Simulation summary

[DFT (PBE)] cubic CdS (space group F-43m), -0.5% isotropic strain within the (001) plane (remark: doubtful): orientationally averaged electronic relative permittivity εr,∞ = 6.248, polarization-averaged long-wavelength refractive index = 2.500; vs experiment: unstrained CdS (hawleyite, F-43m): refractive index = 2.5 (at 589 nm); unstrained CdS (zincblende, F-43m): electronic permittivity = 5.27
[DFT (PBE)] rutile GeO2 (space group P42/mnm), +2% isotropic strain within the (001) plane (remark: doubtful): orientationally averaged electronic relative permittivity εr,∞ = 4.646, polarization-averaged long-wavelength refractive index = 2.155; vs experiment: unstrained GeO2 (P42/mnm): electronic permittivity = 4.4 (along c); unstrained GeO2 (tetragonal, rutile, P42/mnm): refractive index = 2.05
[DFT (PBEsol)] zinc blende GaN (space group F-43m): orientationally averaged electronic relative permittivity εr,∞ = 5.943; vs experiment: electronic permittivity = 5.35 (zinc blende, single crystal, 300 K)
[PBE+D3(BJ)] Al2TeSe (space group R3m) (remark: doubtful): orientationally averaged electronic relative permittivity εr,∞ = 7.768, polarization-averaged long-wavelength refractive index = 2.787
[DFT (PBEsol)] vacancy-ordered double perovskite Rb2SnCl6 (space group Fm-3m), -3% uniaxial strain along [110]: orientationally averaged electronic relative permittivity εr,∞ = 3.001, polarization-averaged long-wavelength refractive index = 1.732; vs experiment: unstrained Rb2SnCl6 (Fm-3m): refractive index = 1.658 (at 589 nm)
[DFT (PBEsol)] GaInN2 (space group R-3m) (remark: doubtful): orientationally averaged electronic relative permittivity εr,∞ = 9.614, polarization-averaged long-wavelength refractive index = 3.101
[DFT (PBEsol)] CaC2 (space group P-1), initial structure: P-1, variant 2: orientationally averaged electronic relative permittivity εr,∞ = 4.091, polarization-averaged long-wavelength refractive index = 2.023; vs experiment: CaC2 (tetragonal, I4/mmm): refractive index = 1.75 (at 589 nm, single value)
[DFT (PBEsol)] NaSr2AsI2 (space group P-6m2) (remark: doubtful): orientationally averaged electronic relative permittivity εr,∞ = 5.608, polarization-averaged long-wavelength refractive index = 2.368
[PW91] cubic BaF2: orientationally averaged electronic relative permittivity εr,∞ = 2.317, polarization-averaged long-wavelength refractive index = 1.522, signed birefringence (nε − nω) = 0.000; vs experiment: electronic permittivity = 2.18, refractive index = 1.48 (average index)
[DFT (PBEsol)] Al4PAs3 (space group Pmm2), +3% (001) biaxial strain, out-of-plane dimension fixed (remark: doubtful): orientationally averaged electronic relative permittivity εr,∞ = 9.638, polarization-averaged long-wavelength refractive index = 3.105
[DFT (PBEsol)] Sc3InAl2N6 (space group Cm), +1.5% (001) biaxial strain, out-of-plane dimension fixed (remark: doubtful): orientationally averaged electronic relative permittivity εr,∞ = 8.644, polarization-averaged long-wavelength refractive index = 2.940
[DFT (r2SCAN)] InGaAlN3 (space group P3m1) (remark: doubtful): orientationally averaged electronic relative permittivity εr,∞ = 5.721
[revPBE] SnO2 (space group P42/nmc) (remark: doubtful): orientationally averaged electronic relative permittivity εr,∞ = 6.011, polarization-averaged long-wavelength refractive index = 2.452; vs experiment: SnO2 (P42/mnm): electronic permittivity = 4.1 (approximate value); SnO2 (rutile, P42/mnm): refractive index = 2.006
[DFT (PBEsol)] NaI (space group Fm-3m): orientationally averaged electronic relative permittivity εr,∞ = 3.477, polarization-averaged long-wavelength refractive index = 1.865, signed birefringence (nε − nω) = 0.000; vs experiment: electronic permittivity = 3.01 (290 K), refractive index = 1.7745 (at 589 nm, 298 K)
[DFT (PBE)] HgZnSiSe4 (space group I-4) (remark: doubtful): orientationally averaged electronic relative permittivity εr,∞ = 7.787
[DFT (PBEsol)] PbTiO3 (space group Amm2): orientationally averaged electronic relative permittivity εr,∞ = 7.098, polarization-averaged long-wavelength refractive index = 2.664; vs experiment: PbTiO3 (P4mm): electronic permittivity = 6.25; PbTiO3 (tetragonal, P4mm): refractive index = 2.75 (at 589 nm)